r2SCAN+U run on ZrNiO3 (space group #148) finished: bulk modulus = 175 GPa
r2SCAN+U run on MgVO3 (space group Cmcm) finished: bulk modulus = 120 GPa
r²SCAN run on beryllium selenide (space group #194) finished: bulk modulus = 93 GPa [measured: BeSe (zinc blende (B3), F-43m): bulk modulus 92.2 GPa (powder, 300 K)]
r²SCAN run on Mg3SbN (space group Pm-3m) finished: bulk modulus = 86 GPa
r²SCAN run on B2 MoW (space group #221) finished: bulk modulus = 298 GPa
r2SCAN+U run on RuZnO4 (space group #13) finished: bulk modulus = 161 GPa
r²SCAN run on Hf3LiN4 (space group #139) finished: bulk modulus = 243 GPa
r2SCAN+U run on Li12Fe4TaO3(HPO4)3(PO4)4(OH) (space group P1) finished: bulk modulus = 74 GPa
r²SCAN run on RbNbN2 (space group Pbca) finished: bulk modulus = 51 GPa
r²SCAN run on OsYB2 (space group #62) finished: bulk modulus = 215 GPa
r²SCAN run on Zn5Pd5Y2 (space group #47) finished: bulk modulus = 122 GPa
r2SCAN+rVV10 run on CaRhCu (space group Pnma) finished: bulk modulus = 90 GPa
r²SCAN run on IrYO4 (space group #14) finished: bulk modulus = 128 GPa
r²SCAN run on TbKTe2 (space group #166) finished: bulk modulus = 30 GPa
r²SCAN run on tetragonal Zn2BaAs2 finished: bulk modulus = 55 GPa
r²SCAN run on CeOs3B2 (space group P6/mmm) finished: bulk modulus = 276 GPa
r²SCAN run on Cu2Mg4Ca (space group #136) finished: bulk modulus = 48 GPa
r2SCAN+rVV10 run on Y5AsTe4 (space group #139) finished: bulk modulus = 67 GPa
r²SCAN run on PbGeS2 (space group P21/c) finished: bulk modulus = 26 GPa
r²SCAN run on MgBiS2Br (space group #12) finished: bulk modulus = 40 GPa
r²SCAN run on GaNbGe (space group #43) finished: bulk modulus = 148 GPa
r²SCAN run on beta-Ni2As2O7 (space group C2/m) finished: bulk modulus = 136 GPa
r²SCAN run on OsCePN (space group #129) finished: bulk modulus = 118 GPa
r²SCAN run on GaRh4Si3 (space group #6) finished: bulk modulus = 201 GPa